DFT results

O2 Ti1 (space group #180) was studied in HSEsol, where its calculated minimum direct band gap equals 5.097 eV. In experiments on O2 Ti1 (anatase, I41/amd), the smallest direct gap is 3.98 eV (experiment quoted from earlier work).
A (100)-oriented surface of ordered ZnS$_{0.6}$Se$_{0.4}$ (space group #5) (8.6 Å thick layer) was studied in PET-OMat-S (machine-learned potential), where its E$_{surf}$ equals 0.7 J/m2.
Within PBEsol, anatase-type ZrO$_2$ is found to have a cell parameter a of 4.001 Å and a lattice parameter c of 10.66 Å.
Within PET-OMat-S (machine-learned potential), vacancy-ordered double perovskite K2PtBr6 (space group Fm-3m) is found to have an E$_f$ of -1.1 eV atom⁻¹. Experiment gives K2PtBr6 (Fm-3m) a formation enthalpy of -1040 kJ/mol (single crystal, 298 K).
Within LDA, Al2 B3 Ga1 P6 (space group #8) is found to have a direction-averaged hole mass m$_h$ (harmonic mean) of 0.316 mₑ.
ordered Cd$_{0.8}$Hg$_{0.2}$Se (space group #44) was studied in PET-OMat-S+D3(BJ) (machine-learned potential), where its V/N equals 29 Å3/atom.
orthorhombic PtSi was studied in r2SCAN, where its V/N equals 15 Å3/atom. Experimentally, it has a volume of 14.79 Å³/atom (diffraction).
Within PBE, the (010) surface of Cu2GaAlO4 (space group C2/m) (4.4 Å film) is found to have an E$_{surf}$ of 1.1 J/m2.
Hg2Zn3S4Se (space group Imm2) was studied in PET-MAD-S 1.6 (machine-learned potential) (remark: without LO-TO splitting), where its maximum zone-center phonon frequency (no LO-TO splitting) equals 299 1/cm.
Within PBE, a two-dimensional crystal of ordered Sb$_2$Te$_{2.5}$S$_{0.5}$ (remark: doubtful) is found to have a direction-averaged hole mass m$_h$ (harmonic mean) of 0.594 mₑ.
Within HSE06, a (11$\bar{2}$0)-oriented surface of ordered Li$_2$S$_{0.5}$Se$_{0.5}$ (space group #166) (10.4 Å thick layer) is found to have a calculated minimum direct band gap of 4.056 eV.
Within r2SCAN, Al2 Ga1 N4 Y1 (space group #12) is found to have an E$_f$ of -1.1 eV atom⁻¹.
Within PBEsol, C4 Cs1 Cu1 Ir1 Rb3 (space group #156) is found to have a direction-averaged hole mass m$_h$ (harmonic mean) of 0.602 mₑ and a formation energy referenced to the P$\bar{3}$m1 phases of Rb$_4$IrCuC$_4$ and Cs$_4$IrCuC$_4$ of 5.007 meV per atom.
Ga1 In1 O3 (space group #8) was studied in HSE06@PBE, where its calculated E$_g$ equals 3.0 eV. In the lab, Ga1 In1 O3 (β-Ga2O3 type, C2/m) shows a band gap of 3.3 eV (approximate).
Within rev-vdW-DF2, a neutral Mn vacancy in Ge1 Mn1 Sc2 Te5 (space group #156) (supercell of 36 atoms) (remark: doubtful: the moment doesn't fit the electron count, so bands are partly filled on this k-mesh) is found to have a total magnetic moment per cell of 13.65 μB and a largest atomic spin magnetic moment of 4.068 μB.
Within PBE, a (010)-oriented surface of ordered W$_{0.5}$Mo$_{0.5}$ (space group #65) (4.5 Å thick layer) is found to have a mean NN distance of 2.585 Å, a height difference between the highest and lowest nuclei in the film of 2.165 Å and a shortest interatomic distance d$_{min}$ of 2.504 Å.
A neutral Hf-on-Ti antisite (site 1 of 2) in HfTi3N4 (space group Cmmm) (32-atom cell) was studied in LAK, where its N(E) within ~0.4 eV of E$_F$ equals 0.377 states/eV per atom.
Within PBE, a neutral Ge vacancy (site 1 of 2) in Ge5SiN8 (space group I-4) (28-atom cell) is found to have a calculated widest DOS gap near the Fermi level E$_F$ of 1.114 eV and a calculated energy gap between occupied and unoccupied states of 0.072 eV.
Within PBE+D3(BJ), fluorite-type LuH$_2$ is found to have a N(E) within ~0.4 eV of E$_F$ of 0.194 states/eV per atom.
Neutral B in an interstitial position in Co2 Si1 (space group #62) (supercell of 24 atoms) was studied in PBE, where its N(E) within ~0.4 eV of E$_F$ equals 0.833 states/eV per atom, its spin polarisation of the electronic states near the Fermi level equals -12.01 %, its total magnetic moment per cell equals 5.363 μB and its largest atomic spin magnetic moment equals 0.522 μB.
Within B3LYP, a neutral O vacancy (next to 1 Ge and 2 Sn) in ordered Sn$_{0.5}$Ge$_{0.5}$O$_2$ (space group #13) (supercell of 24 atoms) is found to have a calculated widest DOS gap near the Fermi level E$_F$ of 2.848 eV and a calculated energy gap between occupied and unoccupied states of 2.848 eV.
Within PBEsol, a substitutional S impurity at the Br site in a sheet of Br2 Ni1 (sublattice concentration 1/24) is found to have a total magnetic moment per cell of 23 μB and a largest atomic spin magnetic moment of 1.354 μB.
A substitutional Pt impurity at the Co site in Co1 Fe7 (space group #229) (sublattice concentration 1/4) was studied in PBE, where its ΔE$_{sub}$ equals -0.3 eV.
ordered Mg$_{0.5}$Zn$_{0.5}$Cl$_2$ (space group #12) was studied in MACE-MPA-0+D3(BJ) (machine-learned potential), where its G$_H$ equals 16.41 GPa and its E$_{Hill}$ equals 41.75 GPa.